Q: What does HSE06 give for Ac<sub>2</sub>CuS<sub>6</sub>U (space group No. 12)?
A: The calculated electronic band gap is 1.78 eV.

Task: estimate the HSE06 result for O<sub>6</sub>OsRbRu (space group No. 74).
Answer: calculated electronic band gap 0.32 eV

Q: What does r2SCAN give for MgFeGa4 (space group Pmma)?
A: The calculated electronic band gap is 0.00 eV.

Task: estimate the HSE06 result for BaRuSi (space group No. 129).
Answer: calculated electronic band gap 0.00 eV

Task: estimate the HSE06 result for GaGe<sub>2</sub>Li<sub>5</sub>O<sub>8</sub> (space group No. 4).
Answer: calculated electronic band gap 5.04 eV

Task: estimate the r2SCAN result for Ba<sub>2</sub>CeGeO<sub>6</sub> (space group No. 225).
Answer: calculated electronic band gap 2.25 eV

Task: estimate the HSE06 result for I<sub>2</sub>K (space group No. 12).
Answer: calculated electronic band gap 2.39 eV

Task: estimate the HSE06 result for Cs3BaCd2Cl9 (space group P-3m1).
Answer: calculated electronic band gap 4.63 eV

Task: estimate the r²SCAN+rVV10 result for K<sub>3</sub>Nd<sub>3</sub>S<sub>8</sub>U (space group No. 166) (remark: 4f levels left out).
Answer: calculated electronic band gap 0.76 eV

Q: What does HSE06 give for AmLi<sub>2</sub>O<sub>3</sub> (space group No. 65)?
A: The calculated electronic band gap is 1.07 eV.

Task: estimate the HSE06 result for CuF<sub>6</sub>Rb<sub>2</sub>Rh (space group No. 225).
Answer: calculated electronic band gap 1.65 eV

Task: estimate the HSE06 result for AgIr(SO4)2 (space group C2/m).
Answer: calculated electronic band gap 3.63 eV

Task: estimate the r2SCAN result for As<sub>2</sub>CoNiZr<sub>4</sub> (space group No. 6).
Answer: calculated electronic band gap 0.00 eV

Task: estimate the HSE06 result for AuBr<sub>5</sub>Cs<sub>2</sub> (space group No. 107).
Answer: calculated electronic band gap 1.52 eV

As measured, AsV (Pnma) has a band gap of 0 eV (metallic, no gap).
Q: What does r2SCAN give for AsV (space group No. 63)?
A: The calculated electronic band gap is 0.00 eV.

Q: What does HSE06 give for CaGa2(SeO3)4 (space group P-1)?
A: The calculated electronic band gap is 5.70 eV.